HHgCl$_3$ (space group P$\bar{1}$, triclinic), at 1.5 GPa by r²SCAN+D4 => volume per atom 22.5 Å³/atom
N$_2$IBrCl$_2$ (space group P$\bar{1}$, triclinic) by rVV10 => volume per atom 28.5 Å³/atom
LuAgZn$_2$ (space group Fm$\bar{3}$m, cubic) by r²SCAN+SOC => volume per atom 17.4 Å³/atom
MgHf$_4$InC$_2$ (space group P$\bar{6}$m2, hexagonal) by r²SCAN+D3(BJ)-ATM => volume per atom 17.8 Å³/atom
HfZr2TiN4 (space group Pmm2) by PET-OMat-S (machine-learned potential) => volume per atom 11.5 Å³/atom
In$_3$Al$_2$GaP$_6$ (space group C2/m, monoclinic) by HISS => volume per atom 18.2 Å³/atom
InGa$_2$AlAs$_4$ (space group I$\bar{4}$, tetragonal) by PBEsol => volume per atom 24.0 Å³/atom
tetragonal MoGe$_2$ by WC => volume per atom 15.1 Å³/atom; vs expt.: MoGe2 (Pnma): volume 15.65 Å³/atom (diffraction)